Calculated properties

We ran r²SCANh on LuO(OH) [P21/m] and found that its theoretical least direct gap is 5.37 eV and its density is 8.37 g/cm³.

We ran r²SCAN on trigonal FeCo3AlSi [P3m1] and found that its volume is 11 Å³/atom.

We ran PBE on stannite copper cadmium germanium sulfide and found that its volume is 20 Å³/atom. Experiment gives Cu2CdGeS4 (Pmn21) a volume of 19.85 Å³/atom (diffraction).

When triclinic Na2Bi2Sc3F17 [P-1] (no spin) is calculated with r²SCAN+rVV10, the theoretical least direct gap is 5.21 eV.